Simulation summary

Crystal; Symmetry; System; measured; Theory; Remark; Result
Pt5B4; P6_3/mmc, #194; -; -; r2SCAN+rVV10; -; density of states within about 0.4 eV of the Fermi level 0.327 states/eV per atom
YScV2Si4S4; I4mm; +2.4% biaxial strain in the (001) plane; -; PBEsol; -; "density of states within about 0.4 eV of the Fermi level 0.473 states/eV per atom; energy relative to the unstrained cell 14.12 meV/atom; mean in-plane stress, positive in tension 5.958 GPa"
BaMg2; P63/mmc; -; -; LDA; -; density of states within about 0.4 eV of the Fermi level 0.835 states/eV per atom
Mn6FeNi7; P4/mmm; -4.5% biaxial strain in the (001) plane; -; PBE; -; "density of states within about 0.4 eV of the Fermi level 0.770 states/eV per atom; spin polarisation near the Fermi level -44.49 %; largest spin moment on one atom 3.528 μB; mean in-plane stress, positive in tension -0.119 GPa"
B2 MnAu; -; -; MnAu (body-centred tetragonal, c/a < 1, P4/mmm): ordered moment 4.2 μB (for Mn); AM05; -; "density of states within about 0.4 eV of the Fermi level 0.594 states/eV per atom; largest spin moment on one atom 3.737 μB"
NbAsP; Cm; at 12 GPa; -; PBE; doubtful: the average over energy may be far from the value at the Fermi level itself, and can even change the other way; density of states within about 0.4 eV of the Fermi level 0.142 states/eV per atom
Co6TiSiGe5; P6mm; at 15 GPa; -; LDA (VWN); -; "density of states within about 0.4 eV of the Fermi level 0.710 states/eV per atom; largest spin moment on one atom 0.000 μB"
spinel LiV2O4; -; +1.5% biaxial strain in the (001) plane; -; PBEsol; -; "density of states within about 0.4 eV of the Fermi level 0.646 states/eV per atom; spin polarisation near the Fermi level 72.29 %; largest spin moment on one atom 1.019 μB; energy relative to the unstrained cell 2.826 meV/atom; mean in-plane stress, positive in tension 2.987 GPa"
klockmannite copper(II) selenide; -; -; -; MS2; -; density of states within about 0.4 eV of the Fermi level 0.335 states/eV per atom
Pd2TeSe3; P2_1, #4; -2.25% biaxial strain in the (010) plane; -; PBEsol; -; "density of states within about 0.4 eV of the Fermi level 0.545 states/eV per atom; energy relative to the unstrained cell 6.809 meV/atom; mean in-plane stress, positive in tension -2.440 GPa"
WMo2N3; P63/mmc; -; -; LAK; -; density of states within about 0.4 eV of the Fermi level 0.447 states/eV per atom
Hf3ZrSe3STe4; Cm, #8; +1.6% uniaxial strain along [010], other dimensions held; -; PBE+D3(BJ); -; "density of states within about 0.4 eV of the Fermi level 0.210 states/eV per atom; energy relative to the unstrained cell 1.557 meV/atom; uniaxial stress, positive in tension 1.319 GPa"
In8WSSe6; P3m1; at 1.5 GPa; -; optB88-vdW; -; density of states within about 0.4 eV of the Fermi level 0.270 states/eV per atom
TaW2MoS8; Pmm2; -2% uniaxial strain along [100]; -; rev-vdW-DF2; -; "density of states within about 0.4 eV of the Fermi level 0.279 states/eV per atom; energy relative to the unstrained cell 5.245 meV/atom; uniaxial stress, positive in tension -4.572 GPa"
CoNiSi4; R-3m, #166; +2% uniaxial strain along [11-20]; -; PBEsol; -; "density of states within about 0.4 eV of the Fermi level 0.211 states/eV per atom; energy relative to the unstrained cell 3.523 meV/atom; uniaxial stress, positive in tension 4.534 GPa"
Ta2MoCo9; R3m, #160; +1.6% biaxial strain in the (0001) plane, other dimensions held; -; PBE; -; density of states within about 0.4 eV of the Fermi level 1.000 states/eV per atom
MoFe2Al; I4/mmm, #139; -; -; LDA (VWN); -; "density of states within about 0.4 eV of the Fermi level 0.763 states/eV per atom; largest spin moment on one atom 0.992 μB"
WReS4; P21/m; at 6 GPa; -; r2SCAN+rVV10; -; density of states within about 0.4 eV of the Fermi level 0.258 states/eV per atom
Ta2WReS8; Pmm2, #25; +2% biaxial strain in the (010) plane, other dimensions held; -; PBE+D3(BJ); -; "density of states within about 0.4 eV of the Fermi level 0.216 states/eV per atom; energy relative to the unstrained cell 11.54 meV/atom; mean in-plane stress, positive in tension 5.169 GPa"
Ta3Nb4P7; C2/m, #12; -; -; MS2; -; density of states within about 0.4 eV of the Fermi level 0.410 states/eV per atom
Ti3AgS3; P6_3/mmc, #194; -; -; PBE; -; density of states within about 0.4 eV of the Fermi level 0.877 states/eV per atom
Mo4Se3Te5; Pm; +2% biaxial strain in the (001) plane; -; PBE+D3(BJ); -; "density of states within about 0.4 eV of the Fermi level 0.369 states/eV per atom; energy relative to the unstrained cell 8.689 meV/atom; mean in-plane stress, positive in tension 3.009 GPa"
NaInSTe; Pmm2, #25; -; -; PBE; doubtful; density of states within about 0.4 eV of the Fermi level 0.356 states/eV per atom
In3GaN2As2; P-4m2; +1% biaxial strain in the (100) plane; -; PBEsol; -; "density of states within about 0.4 eV of the Fermi level 0.184 states/eV per atom; energy relative to the unstrained cell 0.557 meV/atom; mean in-plane stress, positive in tension 0.752 GPa"
BaCoSO; Cmcm; spins ferromagnetic; BaCoSO (orthorhombic, BaZnSO type, Cmcm): ordered moment 2.75 μB (for Co, neutron powder diffraction); PBEsol; -; "density of states within about 0.4 eV of the Fermi level 0.670 states/eV per atom; largest spin moment on one atom 2.197 μB"
TiTaSi2; Pm, #6; at 5 GPa; -; PBE; -; density of states within about 0.4 eV of the Fermi level 0.527 states/eV per atom
Zr5WN6; C2/m, #12; -; -; r2SCAN; -; density of states within about 0.4 eV of the Fermi level 0.357 states/eV per atom
SnSi7; P2_1/m, #11; +0.8% uniaxial strain along [001]; -; GFN1-xTB (tight binding); -; "density of states within about 0.4 eV of the Fermi level 0.132 states/eV per atom; energy relative to the unstrained cell 0.592 meV/atom; uniaxial stress, positive in tension 0.917 GPa"
Hf2S2SeTe; Cm, #8; +1.5% shear strain between [010] and [100]; -; LDA; -; "density of states within about 0.4 eV of the Fermi level 0.184 states/eV per atom; energy relative to the unstrained cell 0.302 meV/atom; shear stress 0.288 GPa"
CoNi3Si8; C2/m; +0.5% uniaxial strain along [010]; -; PBE; -; density of states within about 0.4 eV of the Fermi level 0.197 states/eV per atom
Zr3WGe3Si5; P2, #3; -; -; revPBE; -; density of states within about 0.4 eV of the Fermi level 0.287 states/eV per atom
Mn6PtNi5; P2/m, #10; -3.6% biaxial strain in the (010) plane, other dimensions held; -; PBE; -; "density of states within about 0.4 eV of the Fermi level 0.767 states/eV per atom; spin polarisation near the Fermi level -33.67 %; largest spin moment on one atom 3.504 μB; energy relative to the unstrained cell 36.42 meV/atom; mean in-plane stress, positive in tension -13.30 GPa"